First-principles data

At the GGA-PBE level, a 2D sheet of CdBrI (ε_biax = +0.8% in plane) (remark: without LO-TO splitting) shows a highest zone-center phonon of 150 cm⁻¹. According to DFT-LDA, TaIrCo2 (P4/mmm) has a lowest optical phonon at the zone centre (negative if imaginary) of 127.7 cm⁻¹. According to GGA-PBEsol, AgCuSe (Cmcm) (+3.6% shear strain between [001] and [100]) has a lowest optical phonon at the zone centre (negative if imaginary) of 22.70 cm⁻¹. According to LAK, PbZn4Se5 (R3m) has a computed band gap of 1.01 eV. At the WC level, gamma-silicon nitride (Fd-3m) shows a computed smallest direct gap of 3.252 eV. When it is measured, the band gap is 4.8 eV (cubic spinel, powder, soft X-ray absorption and emission spectroscopy). At the GGA-PBE level, CuIn2 (R3m) shows a formation energy of 0.12 eV per atom. According to HSE, LiAlCo4Se8 (F-43m) has a computed band gap of 1.19 eV. According to r²SCAN, cesium hexafluoroarsenate (R-3) has an electron effective mass of 0.87 electron masses.